[SevenNet-0+D3(BJ) (machine-learned potential)] Cd2HgF6 (C2/c): volume per atom = 14 Å³/atom
[DFT-PBEsol] face-centered cubic aluminum: volume per atom = 16 Å³/atom; vs measured: volume = 16.41 Å³/atom (diffraction)